First-principles data

Compound  Symmetry  Case  observed  Theory  Result
Ca2Ta2O7  Fd-3m  +0.5% uniaxial strain along [110]  unstrained Ca2Ta2O7 (Fd-3m): volume 12.67 Å³/atom (diffraction)  HSE06 hybrid DFT  V/N 13.0 Å^3/atom
Zr2TaSb  P4/mmm, no. 123  -  -  PET-OMat-S (machine-learned potential)  Hill-averaged shear modulus GH 50.86 GPa; E_VRH 134.0 GPa; elastic constant C11 181.2 GPa; elastic constant C12 116.7 GPa; elastic constant C13 77.53 GPa; elastic constant C33 196.1 GPa